Calculated properties

- h-BN in P6₃/mmc, biaxial ε∥ = +1.5%, (0001) plane: GFN1-xTB (tight binding) calculated direct gap Eg,dir 3.212 eV [experiment: BN (hexagonal (layered), P63/mmc): smallest direct gap = 6.42 eV (film, 300 K, photocurrent excitation spectroscopy)]
- Ca2SrTi3O9 in Amm2, -1.5% uniaxial strain along [100]: PBEsol CBM effective mass 0.66 m_0
- SnZrWSe6 in P3m1: r2SCAN+rVV10 mean density of states in a window of roughly ±0.2 eV centred on EF 0.217 states/eV per atom
- FeSi-type RuSi, biaxial ε∥ = +1.5%, (001) plane: LDA (remark: doubtful: the gap is so narrow that the bands may be crossed or inverted) calculated band gap 0.09 eV [experiment: unstrained RuSi (P213): band gap = 0.26 eV (electrical transport)]
- ScInAlN3 in P3m1: PBE0 calculated direct gap Eg,dir 4.265 eV
- Nb2AlCN2 in I4mm: r²SCAN volume 10.3 Å^3/atom
- Hf₃CoPd₂Ge₃ in Amm2: SevenNet-0 (machine-learned potential) bulk modulus B 151 GPa
- GeSi2N4 in Cc, +1% biaxial strain in the (001) plane: GFN1-xTB (tight binding) CBM effective mass 0.67 m_0
- La₂Ni₂GaAs in Imm2, biaxial ε∥ = +1.5%, (001) plane: SevenNet-0 (machine-learned potential) volume 21.5 Å^3/atom
- ordered PbZr₀.₅Hf₀.₅O₃ in Pm: PBEsol crystal density 9.079 g/cc, average nearest-neighbor distance ⟨dNN⟩ 2.096 Å, cell length a 4.167 Å, lattice constant b 4.107 Å, unit cell dimension c 8.340 Å, conventional unit-cell parameter β 91.15 degrees
- Ge5C7 in P3m1, at 2 GPa: rVV10 ΔV/V0 -1.857 %
- TiSiC₂ in R3m, biaxially strained by +1.5% in the (0001) plane, cell otherwise fixed: PBEsol average nearest-neighbor distance ⟨dNN⟩ 1.944 Å, minimum first-shell distance around Si 1.911 Å, longest Si–X distance (X = first-shell neighbor) 1.945 Å
- Ti₂Ag in I4/mmm: PBEsol formation energy per atom -0.08 eV per atom [experiment: formation enthalpy = -6.901 kJ/mol (powder, direct synthesis calorimetry)]
- α-GeTe, biaxial ε∥ = -1%, (0001) plane: PBE calculated band gap 0.26 eV [experiment: unstrained GeTe (R3m): optical gap = 0.8 eV (crystalline, approximate absorption edge, probably Burstein-shifted above the true gap)]
- ordered Sn₀.₅Si₀.₅O₂ in Cmmm: MACE-MPA-0 (machine-learned potential) Voigt–Reuss–Hill shear modulus 129.7 GPa, E_Hill 326.8 GPa, VRH Poisson's ratio 0.260, polycrystalline longitudinal sound velocity 8.365 km/s, transverse acoustic velocity vT in polycrystalline form 4.765 km/s, Debye temperature derived from elastic moduli 726.8 K
- BaPbPI in Pmm2: PBEsol volume 45.5 Å^3/atom
- Lu2Si2O7 in P21/m: PBEsol volume 12.2 Å^3/atom [experiment: Lu2Si2O7 (C2/m): volume = 12.51 Å³/atom (293 K, diffraction)]
- C14 TiMn₂, biaxial ε∥ = +2%, (0001) plane: revPBE calculated band gap 0.00 eV
- AgIn in P6̄m2, uniaxially strained by +1% along [112̄0]: LDA mean density of states in a window of roughly ±0.2 eV centred on EF 0.277 states/eV per atom, strain energy Es 0.305 meV atom⁻¹, σ (uniaxial, tension positive) 0.513 GPa
- CoFe in Pmm2: MACE-MPA-0 (machine-learned potential) formation energy per atom -0.01 eV per atom
- Ir₅NiIn₂C₂ in P4/mbm: PBE formation energy per atom 0.45 eV per atom
- CaCd₂As₂ in P3̄m1: HSE06@PBE calculated band gap 0.78 eV
- BCT-ZnO, biaxial ε∥ = +1%, (001) plane: PBE (remark: doubtful) one-third of the trace of the high-frequency dielectric tensor 5.263, directionally averaged long-wavelength refractive index 2.294 [experiment: unstrained ZnO (wurtzite, P63mc): electronic permittivity = 3.75; unstrained ZnO (zincite, P63mc): refractive index = 2.013 (at 589 nm)]
- Mn₃RhN in Pm3̄m, external pressure of 6 GPa: LDA mean density of states in a window of roughly ±0.2 eV centred on EF 1.198 states/eV per atom
- 6H-SiC in P6₃mc, P63mc symmetry prior to optimization: HSE06 calculated band gap 2.94 eV [experiment: band gap = 3.02 eV (6-layer polytype, an indirect gap, less the exciton's binding energy, at 4.2 K, by photoluminescence)]
- Pb2HfTiO6 in P4/mmm: PBE0 calculated band gap 3.56 eV
- monoclinic GaInO3 in C2/m: r²SCAN calculated direct gap Eg,dir 2.063 eV [experiment: band gap = 3.3 eV (β-Ga2O3 type, approximate)]
- Cr2FeCoO6 in R3: PBE0 net spin moment 1.10 μB/atom
- Ba₂CuTeSe₆ in I4/m: PET-OMat-S (machine-learned potential) volume 29.3 Å^3/atom
- TaTiSi₂ in Cmmm, biaxially strained by +1.6% in the (010) plane, cell otherwise fixed: PBE mean density of states in a window of roughly ±0.2 eV centred on EF 0.528 states/eV per atom
- ordered Sn₀.₆₂₅Si₀.₃₇₅ in P4̄3m: LDA volume 27.5 Å^3/atom
- ZrSi5C3Ge3 in P3m1: PET-MAD-S 1.6 (machine-learned potential) formation energy per atom 0.11 eV per atom